PET-OMAD-S (machine-learned potential) predicts that Cd2HgSTe2 in Imm2, #44 (+1.6% uniaxial strain along [001]) has an average volume per atom of 31 A^3/atom.

PBE+D3(BJ) predicts that Sb2Se2Te in R3m, #160 has an average volume per atom of 28 A^3/atom. In experiments on it, the volume is 28.79 Å³/atom (diffraction).

rSCAN predicts that YScAlN3 in P2/c, #13 (at 5 GPa) has a calculated direct band gap of 0.709 eV.

DFT-LDA predicts that IrRh2Sn in I4/mmm (+3.6% uniaxial strain along [001]) has a DOS within ~0.2 eV of EF of 1.221 states/eV per atom and an average electron speed at the Fermi level of 2.180 10⁵ m/s.